Calculated properties

Calculations on CsK$_{2}$SbO$_{4}$ (space group #121) (at p = 5 GPa) with DFT-r2SCAN yield a lattice parameter along the a axis of 6.408 Å, a lattice parameter c of 7.509 Å, a density of 4.274 g/cc, a mean nearest-neighbour distance of 2.192 Å and a mean distance between the antimony site and the 4 closest atoms of 1.876 Å.
Calculations on MgZnMo2N4 (space group P-3m1) with DFT-r2SCAN yield a lattice parameter along the a axis of 2.902 Å, a lattice parameter c of 10.83 Å, a density of 7.094 g/cc and a mean nearest-neighbour distance of 2.137 Å.
Calculations on Sc$_{3}$GaO (space group #221) with DFT-r2SCAN yield a lattice parameter along the a axis of 4.337 Å, a density of 4.492 g/cc, a mean nearest-neighbour distance of 2.348 Å and an average distance from Sc to its 2 nearest neighbors of 2.168 Å.
With DFT-r2SCAN, we obtain for CaIrSn (space group P4/nmm) (+1.5% biaxial strain in the (001) plane) a lattice parameter along the a axis of 4.491 Å, a lattice parameter c of 7.018 Å, a density of 8.237 g/cc, a mean nearest-neighbour distance of 2.833 Å, a shortest Ir–X distance (X in the first shell) of 2.702 Å and a maximum first-shell Ir–neighbour separation r$_{max}$ of 2.702 Å.
Calculations on Y$_{3}$MoO$_{6}$ (space group #148) with DFT-PBEsol yield a lattice parameter along the a axis of 9.429 Å, a lattice parameter c of 10.78 Å, a density of 5.506 g/cc and a mean nearest-neighbour distance of 2.147 Å.
With DFT-r2SCAN, we obtain for Sc$_{3}$ZrCu$_{2}$ (space group #123) a lattice parameter along the a axis of 3.227 Å, a lattice parameter c of 11.07 Å, a density of 5.086 g/cc, a mean nearest-neighbour distance of 2.873 Å and an average distance from Zr to its 12 nearest neighbors of 3.227 Å.
Calculations on SrPbTe$_{2}$ (space group #166) with DFT-r2SCAN yield a lattice parameter along the a axis of 4.687 Å, a lattice parameter c of 23.04 Å, a density of 6.250 g/cc and a mean nearest-neighbour distance of 3.307 Å.
Calculations on CsRbK$_{2}$Cd$_{4}$As$_{4}$ (space group #12) with DFT-r2SCAN yield a lattice parameter along the a axis of 22.64 Å, a b lattice parameter of 4.555 Å, a lattice parameter c of 7.882 Å, a density of 4.555 g/cc, a mean nearest-neighbour distance of 2.986 Å and an interaxial angle β in the conventional cell of 110.3 deg.
Calculations on Al2AsSb (space group R3m) with DFT-r2SCAN yield a lattice parameter along the a axis of 4.192 Å, a lattice parameter c of 20.60 Å, a density of 3.983 g/cc, a mean nearest-neighbour distance of 2.519 Å, a shortest Sb–X distance (X in the first shell) of 2.615 Å and a maximum first-shell Sb–neighbour separation r$_{max}$ of 2.667 Å.
With DFT-r2SCAN, we obtain for Si$_{3}$Ge$_{7}$ (space group #160) (+2% (0001) biaxial strain) a lattice parameter along the a axis of 4.038 Å, a lattice parameter c of 48.15 Å, a density of 4.342 g/cc, a mean nearest-neighbour distance of 2.427 Å, a shortest Ge–X distance (X in the first shell) of 2.401 Å and a maximum first-shell Ge–neighbour separation r$_{max}$ of 2.469 Å.
With DFT-r2SCAN, we obtain for Zn3CdSn8 (space group Pm-3m) a lattice parameter along the a axis of 6.769 Å, a density of 6.737 g/cc and a mean nearest-neighbour distance of 2.910 Å.
With DFT-r2SCAN, we obtain for Pt$_{2}$AgAu$_{5}$ (space group #139) a lattice parameter along the a axis of 5.788 Å, a lattice parameter c of 8.051 Å, a density of 18.26 g/cc, a mean nearest-neighbour distance of 2.870 Å, a shortest Ag–X distance (X in the first shell) of 2.870 Å and a maximum first-shell Ag–neighbour separation r$_{max}$ of 2.894 Å.
With DFT-r2SCAN, we obtain for γ-TiAl (space group P4/mmm) a lattice parameter along the a axis of 2.814 Å, a lattice parameter c of 4.054 Å, a density of 3.870 g/cc, a mean nearest-neighbour distance of 2.814 Å, a shortest Ti–X distance (X in the first shell) of 2.814 Å and a maximum first-shell Ti–neighbour separation r$_{max}$ of 2.841 Å. As measured, TiAl (tetragonal P4/mmm) has a = 2.826, c = 4.074 Å (phase in multiphase Dy-doped Ti-Al alloy, XRD Rietveld refinement). As measured, TiAl (γ, P4/mmm) has a density of 3.83 g/cm³.
With DFT-HSE06, we obtain for MgCd2S2Te (space group P3m1) (+1.5% biaxial strain in the (0001) plane) a lattice parameter along the a axis of 4.329 Å, a lattice parameter c of 10.43 Å, a density of 4.324 g/cc, a mean nearest-neighbour distance of 2.593 Å, a shortest Te–X distance (X in the first shell) of 2.764 Å and a maximum first-shell Te–neighbour separation r$_{max}$ of 2.799 Å.
Calculations on Al$_{2}$PSb (space group #115) (+1% (110) biaxial strain) with DFT-r2SCAN yield a lattice parameter along the a axis of 4.112 Å, a lattice parameter c of 5.897 Å, a density of 3.442 g/cc, a mean nearest-neighbour distance of 2.486 Å, a shortest P–X distance (X in the first shell) of 2.438 Å and a maximum first-shell P–neighbour separation r$_{max}$ of 2.438 Å.
With DFT-r2SCAN, we obtain for In$_{5}$AlP$_{4}$Sb$_{2}$ (space group #156) a lattice parameter along the a axis of 4.272 Å, a lattice parameter c of 21.08 Å, a density of 4.827 g/cc, a mean nearest-neighbour distance of 2.571 Å, a shortest Al–X distance (X in the first shell) of 2.363 Å and a maximum first-shell Al–neighbour separation r$_{max}$ of 2.546 Å.
Calculations on Al$_{2}$In$_{2}$SnO$_{8}$ (space group #12) with DFT-r2SCAN (remark: doubtful: two programs disagree under PBEsol) yield a lattice parameter along the a axis of 12.71 Å.
Calculations on Sr$_{2}$Pd$_{2}$Ag (space group #12) with DFT-r2SCAN yield a lattice parameter along the a axis of 7.462 Å, a b lattice parameter of 9.011 Å, a lattice parameter c of 4.630 Å, a density of 6.742 g/cc, a mean nearest-neighbour distance of 2.910 Å and an average distance from Sr to its 15 nearest neighbors of 3.477 Å.
With DFT-r2SCAN, we obtain for thortveitite-type In2Ge2O7 (space group C2/m) (+0.5% biaxial strain in the (001) plane) a lattice parameter along the a axis of 6.735 Å, a b lattice parameter of 8.868 Å, a lattice parameter c of 4.923 Å, a density of 5.638 g/cc, a mean nearest-neighbour distance of 1.816 Å and a shortest In–X distance (X in the first shell) of 2.130 Å. In experiments on In2Ge2O7 (C2/m), a = 6.647, b = 8.773, c = 4.918 Å (300 K, X-ray diffraction, on the paper's own axes).
Calculations on moissanite-6H (silicon carbide) (+1.6% (0001) biaxial strain) with DFT-r2SCAN yield a lattice parameter along the a axis of 3.127 Å, a lattice parameter c of 15.06 Å, a density of 3.132 g/cc, a mean nearest-neighbour distance of 1.892 Å, a shortest C–X distance (X in the first shell) of 1.890 Å and a maximum first-shell C–neighbour separation r$_{max}$ of 1.910 Å. In experiments on unstrained SiC (6H, P63mc), a = 3.081, c = 15.117 Å. In experiments on unstrained SiC (α (6H), P63mc), the density is 3.2 g/cm³.
Calculations on Mg$_{5}$SSe$_{4}$ (space group #139) (+0.75% (001) biaxial strain) with DFT-r2SCAN yield a lattice parameter along the a axis of 3.865 Å, a lattice parameter c of 26.96 Å, a density of 3.871 g/cc, a mean nearest-neighbour distance of 2.664 Å, a shortest Se–X distance (X in the first shell) of 2.656 Å and a maximum first-shell Se–neighbour separation r$_{max}$ of 2.773 Å.
With rVV10, we obtain for vanadium disulfide (space group #186) a lattice parameter along the a axis of 3.235 Å, a lattice parameter c of 11.82 Å, a density of 3.568 g/cc and a mean nearest-neighbour distance of 2.373 Å.
Calculations on Ge$_{2}$Si (space group #141) with DFT-r2SCAN yield a lattice parameter along the a axis of 3.952 Å, a lattice parameter c of 16.75 Å, a density of 4.401 g/cc and a mean nearest-neighbour distance of 2.405 Å.
Calculations on GaB$_{2}$N$_{2}$P (space group #119) with DFT-r2SCAN yield a lattice parameter along the a axis of 2.991 Å, a lattice parameter c of 12.94 Å, a density of 4.315 g/cc, a mean nearest-neighbour distance of 1.782 Å, a shortest B–X distance (X in the first shell) of 1.716 Å and a maximum first-shell B–neighbour separation r$_{max}$ of 1.906 Å.
With DFT-r2SCAN, we obtain for Sr$_{2}$LiO$_{2}$Br (space group #166) a lattice parameter along the a axis of 3.939 Å, a lattice parameter c of 29.50 Å, a density of 3.697 g/cc and a mean nearest-neighbour distance of 2.236 Å.
Calculations on KBeSb (space group #194) with DFT-r2SCAN yield a lattice parameter along the a axis of 4.222 Å, a lattice parameter c of 10.81 Å, a density of 3.382 g/cc and a mean nearest-neighbour distance of 2.838 Å.
With DFT-r2SCAN, we obtain for CaIn$_{2}$As$_{2}$ (space group #166) a lattice parameter along the a axis of 4.185 Å, a lattice parameter c of 26.65 Å, a density of 5.170 g/cc and a mean nearest-neighbour distance of 2.770 Å.
With DFT-r2SCAN, we obtain for HfTiZn$_{2}$ (space group #123) a lattice parameter along the a axis of 2.992 Å, a lattice parameter c of 3.691 Å, a density of 8.972 g/cc, a mean nearest-neighbour distance of 2.808 Å, an average distance from Ti to its 12 nearest neighbors of 2.869 Å and an average distance from Hf to its 12 nearest neighbors of 2.869 Å.
Calculations on Rb$_{4}$Li$_{2}$BiSb (space group #38) with DFT-HSE06 yield a lattice parameter along the a axis of 6.570 Å, a b lattice parameter of 11.17 Å, a lattice parameter c of 8.853 Å, a density of 3.508 g/cc, a mean nearest-neighbour distance of 3.228 Å and a shortest Sb–X distance (X in the first shell) of 2.683 Å.
With rVV10, we obtain for Ag$_{2}$Br$_{3}$Cl (space group #6) a lattice parameter along the a axis of 6.826 Å, a b lattice parameter of 3.786 Å, a lattice parameter c of 6.983 Å, a density of 4.984 g/cc, a mean nearest-neighbour distance of 2.609 Å and an interaxial angle β in the conventional cell of 115.0 deg.
With DFT-r2SCAN, we obtain for Ag$_{2}$CdGeTe$_{2}$Se$_{2}$ (space group #5) (+0.75% (100) biaxial strain) a lattice parameter along the a axis of 13.67 Å, a b lattice parameter of 6.180 Å, a lattice parameter c of 6.152 Å, a density of 5.767 g/cc, a mean nearest-neighbour distance of 2.552 Å and a shortest Ag–X distance (X in the first shell) of 2.630 Å.
With DFT-r2SCAN, we obtain for MgB2C2 (space group Pnnm) (at 15 GPa) a lattice parameter along the a axis of 4.502 Å, a b lattice parameter of 6.751 Å, a lattice parameter c of 2.726 Å, a density of 2.804 g/cc, a mean nearest-neighbour distance of 1.688 Å and a shortest Mg–X distance (X in the first shell) of 2.252 Å.